DFT results

| compound | symmetry | theory | result | measured |
|---|---|---|---|---|
| rhombohedral Cd₃Hg₄Se₂Te₅ | R3m, #160 | PET-OMat-S (machine-learned potential) | elastic stiffness constant C44 12.32 GPa; Poisson's ratio (Voigt–Reuss–Hill average) 0.324; longitudinal sound velocity vl (polycrystalline) 2.879 km/s; transverse sound velocity vt of the polycrystalline aggregate 1.468 km/s; Debye temperature ΘD from the average sound velocity 149.9 K | - |
| tetragonal O₄PtSe | I4̄, #82 | DFT (PBEsol) | elastic stiffness constant C44 21.13 GPa; Poisson's ratio (Voigt–Reuss–Hill average) 0.237; longitudinal sound velocity vl (polycrystalline) 3.689 km/s; transverse sound velocity vt of the polycrystalline aggregate 2.164 km/s; Debye temperature ΘD from the average sound velocity 299.2 K | - |
| rhombohedral AlIn₄N₅ | R3m, #160 | GFN1-xTB (tight binding) | elastic stiffness constant C44 29.68 GPa; Poisson's ratio (Voigt–Reuss–Hill average) 0.321; theoretical Vickers hardness (Hv, empirical model) 4.880 GPa; longitudinal sound velocity vl (polycrystalline) 4.658 km/s; transverse sound velocity vt of the polycrystalline aggregate 2.392 km/s; Debye temperature ΘD from the average sound velocity 314.2 K | - |
| trigonal As₂C₂HfW₃ | P3m1, #156 | MACE-MPA-0 (machine-learned potential) | elastic stiffness constant C44 103.5 GPa; Poisson's ratio (Voigt–Reuss–Hill average) 0.312; longitudinal sound velocity vl (polycrystalline) 5.085 km/s; transverse sound velocity vt of the polycrystalline aggregate 2.656 km/s; Debye temperature ΘD from the average sound velocity 370.7 K | - |
| cubic GaLiPtZr | F4̄3m, #216 | DFT (PBEsol) | elastic stiffness constant C44 103.3 GPa; Poisson's ratio (Voigt–Reuss–Hill average) 0.290; longitudinal sound velocity vl (polycrystalline) 4.914 km/s; transverse sound velocity vt of the polycrystalline aggregate 2.674 km/s; Debye temperature ΘD from the average sound velocity 356.8 K | - |
| tetragonal AsCaSn₂ | P4/mmm, #123 | MACE-MPA-0 (machine-learned potential) | elastic stiffness constant C44 7.30 GPa; Poisson's ratio (Voigt–Reuss–Hill average) 0.368; longitudinal sound velocity vl (polycrystalline) 3.305 km/s; transverse sound velocity vt of the polycrystalline aggregate 1.512 km/s; Debye temperature ΘD from the average sound velocity 172.6 K | - |
| hexagonal O₃PdSr | P6₃22, #182 | SevenNet-0 (machine-learned potential) | elastic stiffness constant C44 34.80 GPa; Poisson's ratio (Voigt–Reuss–Hill average) 0.341; longitudinal sound velocity vl (polycrystalline) 4.872 km/s; transverse sound velocity vt of the polycrystalline aggregate 2.392 km/s; Debye temperature ΘD from the average sound velocity 319.0 K | - |
| tetragonal GaIn₄N₅ | I4/m, #87 | SevenNet-l3i5 (machine-learned potential) | elastic stiffness constant C44 99.58 GPa; Poisson's ratio (Voigt–Reuss–Hill average) 0.276; longitudinal sound velocity vl (polycrystalline) 6.004 km/s; transverse sound velocity vt of the polycrystalline aggregate 3.342 km/s; Debye temperature ΘD from the average sound velocity 478.5 K | - |
| Ga6P3As2Sb | P3m1 | DFT (PBEsol) | elastic stiffness constant C44 34.92 GPa; Poisson's ratio (Voigt–Reuss–Hill average) 0.247; theoretical Vickers hardness (Hv, empirical model) 6.508 GPa; longitudinal sound velocity vl (polycrystalline) 5.134 km/s; transverse sound velocity vt of the polycrystalline aggregate 2.976 km/s; Debye temperature ΘD from the average sound velocity 349.6 K | - |
| cubic LiNaTe | F4̄3m, #216 | AM05 | elastic stiffness constant C44 10.99 GPa; Poisson's ratio (Voigt–Reuss–Hill average) 0.283; longitudinal sound velocity vl (polycrystalline) 3.535 km/s; transverse sound velocity vt of the polycrystalline aggregate 1.944 km/s; Debye temperature ΘD from the average sound velocity 211.6 K | - |
| HfAlC2 | P4/mmm | PET-OMat-S (machine-learned potential) | elastic stiffness constant C44 106.2 GPa; Poisson's ratio (Voigt–Reuss–Hill average) 0.248; longitudinal sound velocity vl (polycrystalline) 6.583 km/s; transverse sound velocity vt of the polycrystalline aggregate 3.811 km/s; Debye temperature ΘD from the average sound velocity 558.6 K | - |
| delta′-NbN | P63/mmc | PET-OMAD-S (machine-learned potential) | elastic stiffness constant C44 187.6 GPa; Poisson's ratio (Voigt–Reuss–Hill average) 0.256; longitudinal sound velocity vl (polycrystalline) 7.848 km/s; transverse sound velocity vt of the polycrystalline aggregate 4.495 km/s; Debye temperature ΘD from the average sound velocity 680.1 K | NbN (hexagonal epsilon-NbN, P63/mmc): Poisson's ratio = 0.272 (ceramic, 300 K, ultrasonic interferometry), longitudinal speed of sound = 8.77 km/s (ceramic, 300 K, ultrasonic interferometry), transverse speed of sound = 4.91 km/s (ceramic, 300 K, ultrasonic interferometry); NbN (phase not stated): Debye temperature = 309 K |